Simulation summary

Crystal; Space group; System; Theory; Remark; Result; expt.
cubic ScNiAs; #216; -; PBEsol; doubtful; electron band mass 1.03 mₑ; -
rhombohedral MgSnTe2; #166; at 0.5 GPa; PBEsol; -; density of states within about 0.2 eV of the Fermi energy 0.029 states/eV per atom; -
monoclinic Mg2Hg2ZnS5; #8; -; PBEsol; -; atomic volume 22.8 Å^3/atom; -
cubic CsYRuH6; #216; -; HSE06; -; E_f -0.28 eV per atom; -
NaKTe; P-62m; -; r2SCAN; -; E_f -1.03 eV per atom; -
Pt2Ge2TeS; P21; -; evGW@r2SCAN; -; computed bandgap 0.88 eV; -
tetragonal NaMgAs; #129; -; CAM-B3LYP; -; computed bandgap 4.49 eV; -
cubic Au3TaSe4; #215; -; r2SCAN; doubtful: two programs disagree under PBEsol; calculated density 8.040 g/cm^3; -
orthorhombic CaCdHgF6; #44; -; PBEsol; -; computed bandgap 2.49 eV; -
cubic NbPt3; #221; -; AM05; -; atomic volume 15.4 Å^3/atom; NbPt3 (P21/m): volume = 15.35 Å³/atom (diffraction)
Mn2InGe; P4/mmm; -; SCAN+rVV10; doubtful: it relaxed to a cell whose proportions differ from the given one's by over 8%; E_f 0.01 eV per atom; -
triclinic SrInF5; #2; -; PBEsol; -; "lowest ω_opt(Γ) (< 0 if imaginary) -132.4 cm-1; orientationally averaged electronic relative permittivity ε_r,∞ 2.334; mean long-wavelength refractive index 1.528"; -